Simulation summary

Formula  Symmetry  Case  Method  Remark  Volume [Å³ per atom]  measured
Ag4Pt3Pd2  Fmm2  -  MACE-MPA-0 (machine-learned potential)  -  16.4  -
lead tetrachloride  I-42m  at a pressure of 1.5 GPa  PET-OMat-S+D3(BJ) (machine-learned potential)  -  27.6  PbCl4 (C2/c) at ambient pressure: volume = 30.40 Å³/atom (150 K, diffraction)
zinc silicate  I-42m  at a pressure of 6 GPa  TM  -  11.7  Zn2SiO4 (R-3) at ambient pressure: volume = 12.42 Å³/atom (diffraction)
BiAgNa2  Cmcm  -  HISS  -  28.0  -
NbLa2KO6  C2/m  (001) plane strained biaxially by -2%  PET-MAD-S 1.6 (machine-learned potential)  -  15.4  -
Al3NiPt2  R3m  (11-20) plane strained biaxially by +0.5%  DFT-HSE06  -  16.5  -
IrEuGe2  R-3m  -  HSE12s  doubtful: it relaxed to a cell whose proportions differ from the given one's by over 8%  20.7  -
In3AgNi2  Cmmm  -  MACE-MPA-0 (machine-learned potential)  -  19.4  -
PtRu  Pmma  -  DFT-PBEsol  -  14.2  -
strontium hexafluorozirconate  Fm-3m  -  PET-MAD-S 1.6 (machine-learned potential)  -  21.8  -
CsRbHOCl  P1  +0.75% biaxial strain in the (001) plane  r²SCAN+D3(BJ)  -  26.9  -
bismuth selenide  P21/m  -  PET-OMAD-S (machine-learned potential)  -  30.3  Bi2Se3 (R-3m): volume = 28.38 Å³/atom (diffraction)
GaLiSTe  Cc  -  SevenNet-l3i5 (machine-learned potential)  -  25.5  -
BaMgAu2Al2  P-3m1  -  DFT (LDA)  -  22.0  -
GaKSe2  C2/c  -  DFT-r2SCAN  -  30.3  -
PbCsSb  R3m  -  PET-OMat-S (machine-learned potential)  -  45.2  -